DFT results

KPuS2 [No. 166]; r²SCAN+rVV10; mean atomic volume 27 Å3/atom
CuMn2Se4 [No. 227]; r²SCAN; mean atomic volume 20 Å3/atom
K3Co2O4 [No. 15]; r²SCAN+U; mean atomic volume 16 Å3/atom
Sr2Pd3GaGe4 [No. 115]; r²SCAN; mean atomic volume 20 Å3/atom
CaPa(PO4)2 [P-1]; r²SCAN; mean atomic volume 12 Å3/atom
Bi2W3O10(TeO3)2 [C2/c]; r²SCAN; mean atomic volume 14 Å3/atom
Ca3ScPd4 [P4/mmm]; r²SCAN; mean atomic volume 21 Å3/atom
Ti2CoCu [P4/mmm]; r²SCAN; mean atomic volume 14 Å3/atom
NaBaCrH6 [F-43m]; r²SCAN; mean atomic volume 13 Å3/atom
La4As2TeS [No. 74]; r²SCAN+rVV10; mean atomic volume 29 Å3/atom
Tutton salt Tl2Cu(SO4)2·6H2O; r²SCAN; mean atomic volume 11 Å3/atom; vs measured: volume = 11.10 Å³/atom (diffraction)
Tl4PbU3O12 [No. 229]; r²SCAN; mean atomic volume 17 Å3/atom
BaTb2Mn2O7 [No. 12]; r²SCAN+U; mean atomic volume 13 Å3/atom; vs measured: volume = 12.66 Å³/atom (diffraction)
DyTmAg2Se4 [No. 35]; r²SCAN; mean atomic volume 24 Å3/atom
SrZn2Sb2 [Amm2]; r²SCAN+rVV10; mean atomic volume 27 Å3/atom; vs measured: SrZn2Sb2 (P-3m1): volume = 27.06 Å³/atom (diffraction)
Rb2NaPuOF5 [No. 107]; r²SCAN+U; mean atomic volume 18 Å3/atom
Ni3Pt [Imm2]; r²SCAN; mean atomic volume 12 Å3/atom
MnSc2SnO6 [R3]; r²SCAN+U; mean atomic volume 12 Å3/atom
barium thioaluminate (BaAl2S4) [No. 125]; r²SCAN+rVV10; mean atomic volume 25 Å3/atom
Tl3Mg2PaS6 [No. 12]; r²SCAN; mean atomic volume 24 Å3/atom
Ti11Ir4Ga9 [No. 65]; r²SCAN; mean atomic volume 16 Å3/atom
BaCa2ZnSe4 [No. 63]; r²SCAN+rVV10; mean atomic volume 27 Å3/atom
Ag2NiInF7 weberite; r²SCAN+U; mean atomic volume 14 Å3/atom
NaAg4Br6 [No. 38]; r²SCAN+rVV10; mean atomic volume 25 Å3/atom
YRuIrGa2 [I-4m2]; r²SCAN; mean atomic volume 18 Å3/atom
TlPuH2Br8 [P-1]; r²SCAN+rVV10; mean atomic volume 31 Å3/atom
Cs3Pu2Cl7 [I4/mmm]; r²SCAN+rVV10; mean atomic volume 36 Å3/atom
VMoMn4 [C2]; r²SCAN; mean atomic volume 14 Å3/atom
Chevrel MgMo6S8; r²SCAN; mean atomic volume 18 Å3/atom
Rh4IrCu [No. 12]; r²SCAN; mean atomic volume 14 Å3/atom
Fe2Co [C2/m]; r²SCAN; mean atomic volume 11 Å3/atom
Sr2MgNbO6 [Fm-3m]; r²SCAN; mean atomic volume 13 Å3/atom